Computed values

[AM05] fluorite-type CoSi2 (space group Fm-3m), (111) surface, 9.2 Å film: work function = 5.10 eV; vs experimental value: CoSi2 (Fm-3m): work function 4.77 eV (photoemission in ultrahigh vacuum)
[PBE+D3(BJ)] Ta2Pt2S5ClSe2 (space group No. 8), two solute atoms near each other: d_min(Cl–Cl) = 3.379 Å
[WC] TiTaRu2 (space group P4/mmm): density of states N(E) averaged over approximately E_F ± 0.2 eV = 0.913 states/eV per atom, avg. Fermi velocity v_F = 2.946 10⁵ m/s
[PBE+D3(BJ)] 3R-MoS2, atomically thin sheet, thickness of 2 layers (remark: doubtful): E_vac − E_CBM = 4.11 eV; vs experimental value: MoS2 (P63/mmc): electron affinity 4 eV
[DFT (PBEsol)] CsSrBr3 (space group Pnma), (100) surface, 4.2 Å film: average nearest-neighbor distance = 3.025 Å, distance between the top and bottom atomic planes of the slab = 2.658 Å, closest atom–atom distance = 2.871 Å
[DFT (PBEsol)] Cu2Ag4GaSn (space group No. 38): density of states N(E) averaged over approximately E_F ± 0.4 eV = 0.299 states/eV per atom
[DFT (r2SCAN)] TiPN3 (space group No. 38), vanadium at the Ti position, substituted fraction x = 1/6: net magnetic moment of the simulation cell (spin only) = 1 μ_B, maximum site-projected spin moment = 0.827 μ_B
[MACE-MPA-0 (machine-learned potential)] La2IrAgSb2 (space group No. 160): formation energy = -0.77 eV atom⁻¹
[DFT (PBEsol)] TiIrSi (space group No. 62), (010) face, 3.8 Å thick: density of states N(E) averaged over approximately E_F ± 0.2 eV = 0.908 states/eV per atom
[DFT (PBEsol)] LiAuSn2 (space group No. 164), (10-10) face, 15.0 Å thick: average nearest-neighbor distance = 2.677 Å, distance between the top and bottom atomic planes of the slab = 12.55 Å, closest atom–atom distance = 2.585 Å
[r²SCAN+rVV10+SOC] InI (space group Cmcm), (010) surface, 18.7 Å film: E_vac − E_CBM = 3.23 eV
[DFT (PBEsol)] Na2CuTiS4 (space group No. 187), vanadium at the Ti position, substituted fraction x = 1/4 (remark: doubtful): density of states N(E) averaged over approximately E_F ± 0.4 eV = 0.547 states/eV per atom
[DFT (PBE)] ordered Al0.5Ga1.5O3 (space group No. 146): cell volume per atom = 9.8 Å³/atom
[DFT (r2SCAN)] Hf3CN2 (space group No. 12), (100) face, 14.6 Å thick: work function = 3.28 eV
[BLYP] TaWMoSi6 (space group No. 42), neutral Si monovacancy (VSi) (next to 3 Mo, 5 Si, 1 Ta and 1 W), 27-site supercell (remark: doubtful: the average over energy may be far from the value at the Fermi level itself, and can even change the other way): density of states N(E) averaged over approximately E_F ± 0.4 eV = 0.360 states/eV per atom
[DFT (PBEsol)] antiperovskite Sr3SnO (space group No. 221), Sb at the Sn position (SbSn), substituted fraction x = 1/7: a = 5.087 Å, average nearest-neighbor distance at the 12-coordinate dopant site = 3.621 Å, per-atom volume change ΔV/V_0 = -0.299 %
[HSE06@PBE] ordered In0.6Al0.4As (space group No. 44), (100) face, 6.3 Å thick: calculated E_g^dir = 1.165 eV
[DFT (LDA)] NiZnSn2 (space group P-3m1): density of states N(E) averaged over approximately E_F ± 0.2 eV = 0.370 states/eV per atom, avg. Fermi velocity v_F = 9.125 10⁵ m/s, Voigt–Reuss–Hill shear modulus = 42.41 GPa, Young's modulus E in the Hill approximation = 110.8 GPa, elastic stiffness c11 = 146.4 GPa, elastic stiffness c12 = 77.74 GPa
[DFT (LDA)] ε-HfH2 (space group I4/mmm), W substituting for Hf, 1 in 16: density of states N(E) averaged over approximately E_F ± 0.4 eV = 0.262 states/eV per atom
[rev-vdW-DF2] ordered MoS0.5Se0.5Te (space group No. 156), Sb at the Mo position (SbMo) (next to 6 Te), substituted fraction x = 1/8: energy of substitution = 3.06 eV
[DFT (PBEsol)] LiNiAl2 (space group No. 225) (remark: doubtful: it includes the strain energy of another functional's geometry): formation energy = -0.47 eV atom⁻¹
[optB86b-vdW] CsCl-type TiRu, neutral Ti monovacancy (VTi), 32-atom host supercell, Ti-rich regime (remark: doubtful: it includes the strain energy of another functional's geometry): E_form = 4.01 eV
[DFT (PBEsol)] LiMgVO4 (space group No. 63), Pt at the Li position (Pt_Li), substituted fraction x = 1/4: a = 5.642 Å, cell length b = 8.536 Å, lattice constant c = 6.428 Å, average nearest-neighbor distance at the 4-coordinate dopant site = 2.068 Å, per-atom volume change ΔV/V_0 = 3.286 %
[DFT (PBEsol)] ordered Na0.5Li0.5O2 (space group No. 10): cell volume per atom = 10.8 Å³/atom
[DFT (r2SCAN)] ordered CsPbI2.5Br0.5 (space group No. 139): formation energy = -1.36 eV atom⁻¹
[DFT (PBEsol)] SrFePdGe2 (space group No. 119): formation energy = -0.50 eV atom⁻¹
[PBE+U] CdMnTe2 (space group No. 31) (remark: not the ground state): net spin moment = 1.25 μB per atom
[r²SCAN+D3(BJ)] CuP2 (space group No. 14), neutral P monovacancy (VP) (5-fold site), 24-atom host supercell, P-rich regime (remark: doubtful: it includes the strain energy of another functional's geometry): E_form = 2.57 eV
[DFT (PBEsol)] InGaAl4P6 (space group No. 21): bulk elastic modulus = 83 GPa
[PBE0@PBE] SnPtSe3S, atomically thin sheet: E_vac − E_CBM = 4.15 eV
[DFT (PBEsol)] In2O3 (space group No. 152), (0001) face, 7.4 Å thick: average nearest-neighbor distance = 2.064 Å, distance between the top and bottom atomic planes of the slab = 6.972 Å, closest atom–atom distance = 1.978 Å
[MACE-MPA-0+D3(BJ) (machine-learned potential)] ordered Ba2Zr0.5Ti0.5SnO6 (space group No. 139): cell volume per atom = 14.1 Å³/atom